DFT results

crystal & space group & case & theory & remark & result & measured \\
\hline
rutile GeO2 & - & - & PBE & - & atomic volume 9.8 A^3/atom & volume = 9.26 Å³/atom (diffraction) \\
V10BC9 & P3m1, No. 156 & - & PBE & - & E_f 0.05 eV/atom & - \\
Na2HPO4 & P21 & - & PBEsol & - & calculated band gap 4.83 eV & - \\
CaFeSi2O6 & C2/c, No. 15 & under biaxial strain of +2% in the (100) plane & PET-OMat-S (machine-learned potential) & - & strain energy 3.653 meV/atom; ⟨σ_∥⟩ (tension positive) 2.435 GPa & - \\
KCr2Ir2O8 & C2/m, No. 12 & - & r2SCAN & - & net spin moment 0.25 μB per atom & - \\
Ga4AlBAs6 & Cm, No. 8 & - & PBEsol & doubtful: the gap is so narrow that the bands may be crossed or inverted & calculated smallest valence-to-conduction band gap at the same k-point 0.136 eV & - \\
WMo2N3 & P-6m2, No. 187 & - & PET-OMat-S (machine-learned potential) & - & minimum optical phonon frequency ω_min at the Γ point (imaginary modes negative) 80.27 cm^-1 & - \\
In6N5Sb & Cm, No. 8 & - & r2SCAN & - & mean Sb-site bond distance (CN = 4) 2.672 Å & - \\
CaSn2ZnS4 & P4mm, No. 99 & - & rev-vdW-DF2 & - & E_f -0.84 eV/atom & - \\
CuMnSb & I-4m2, No. 119 & (001) in-plane biaxial strain of +2%, no out-of-plane cell relaxation & PBEsol & - & DOS near E_F (about ±0.4 eV) 0.323 states/eV per atom; largest local magnetic moment (spin contribution) 4.255 μ_B & unstrained CuMnSb (cubic half-Heusler, F-43m): ordered moment = 3.9 μB (for Mn) \\
HfNb3C2N2 & P-6m2, No. 187 & - & PBE & without LO-TO splitting & highest-frequency Γ mode without LO–TO splitting 697 cm^-1 & - \\
GaAl3N4 & Cm & P3m1 order & r²SCAN+rVV10 & doubtful: it includes the strain energy of another functional's geometry & energy difference ΔE with respect to the Pm arrangement having 38% dissimilar-atom pairs 1.769 meV/atom & - \\
WSTe & R3m & at 4 GPa & PBE+D3(BJ) & - & ΔV/V -5.584 % & - \\
GdRh4C & P6/mmm, No. 191 & - & PBE+U & - & atomic volume 15.2 A^3/atom & - \\
TiTaSi4 & Amm2, No. 38 & - & MACE-MPA-0 (machine-learned potential) & - & atomic volume 14.5 A^3/atom & - \\
WZ GaAs & - & under uniaxial strain of -0.75% in the [0001] direction & PBE & without LO-TO splitting & highest-frequency Γ mode without LO–TO splitting 248 cm^-1 & GaAs (P63mc): highest zone-centre phonon = 267 cm⁻¹ (nanostructure, Raman scattering at room temperature) \\